Calculated properties

With HISS, we obtain for cubic HfMnIrGe (F-43m, No. 216) a lowest q = 0 optical phonon frequency ν_opt (minus sign if imaginary) of 176.7 1/cm. With PBEsol, we obtain for tetragonal CeAu2Ga2 (I4/mmm, No. 139) a net magnetic moment μ of 0.16 μB/atom. Calculations on cubic Laves phase ScNi2 (uniaxially strained by -1% along [001]) with r2SCAN yield a cell volume per atom of 13.3 A^3/atom. In the lab, unstrained ScNi2 (Fd-3m) shows a volume of 13.72 Å³/atom (diffraction). Calculations on monoclinic Mg5B3O9F (Cm, No. 8) with HSE06 yield a computed direct gap E_g,dir of 6.212 eV. With r2SCAN, we obtain for WNbRu4Co2 (Pmm2) a cell volume per atom of 13.5 A^3/atom. Calculations on cubic Cr3Co (Pm-3n, No. 223) with PET-OMat-S (machine-learned potential) yield a Hill shear modulus of 105.2 GPa, a Young's modulus E in the Hill approximation of 272.6 GPa, an elastic stiffness constant C11 of 415.1 GPa, an elastic stiffness constant C12 of 126.7 GPa, an elastic stiffness constant C44 of 84.96 GPa and a ν (Hill average) of 0.296. With HSE06, we obtain for Pd5Mg (P-62m) a formation enthalpy of -0.41 eV/atom. With SCAN+rVV10, we obtain for orthorhombic Ba7In3O2 (Cmmm, No. 65) (remark: doubtful: it includes the strain energy of another functional's geometry) a formation enthalpy of -1.32 eV/atom. Calculations on trigonal Mg2Zn2Se3Te (P3m1, No. 156) (constrained to the Cd2Zn2Se3Te lattice) with PBEsol yield an elastic stiffness constant C33 of 88.43 GPa, an elastic stiffness constant C44 of 14.63 GPa, a ν (Hill average) of 0.317, a longitudinal sound velocity v_l (polycrystalline) of 4.021 km/s, a polycrystalline transverse sound velocity of 2.080 km/s and a Θ_D (elastic) of 232.6 K. Calculations on rhombohedral Zr3S2SeTe3 (R3, No. 146) with rev-vdW-DF2 yield an optical reflectivity at a wavelength of 589 nm of 31.40 %, a 589 nm refractive index of 2.264, a k (589 nm) of 1.596, a 193 nm refractive index of 1.856 and a k (193 nm) of 1.749. With PBEsol, we obtain for PbTi2SnO6 (Amm2) (-1.5% uniaxial strain along [100]) (remark: doubtful) a direction-averaged hole mass m_h (harmonic mean) of 0.530 m0. With r2SCAN, we obtain for rosiaite-type nickel antimonate a cell volume per atom of 11.4 A^3/atom.